Computed values

compound & space group & system & method & result & observed \\
\hline
NiPdPt$_{2}$Si$_{4}$ & Pm & [001]–[100] shear strain: +4.5% & optB88-vdW & average DOS within approximately ±0.2 eV of the Fermi level 0.283 states/eV per atom & - \\
tetrataenite (FeNi) & - & ε$_{biax}$ = -1% in the (001) plane & LDA (VWN) & total magnetic moment per atom 1.51 Bohr magnetons per atom & unstrained Fe0.5Ni0.5 (alloy, Fm-3m): saturation moment per atom = 1.65 μB (magnetisation) \\
AlSb & Cm & starting from the P1 structure & DFT (PBEsol) & average DOS within approximately ±0.2 eV of the Fermi level 0.475 states/eV per atom & - \\
HgLiMg$_{2}$ & Fm$\bar{3}$m & using the LiMg$_{2}$Tl cell parameters & WC & calculated bandgap energy 0.00 eV & - \\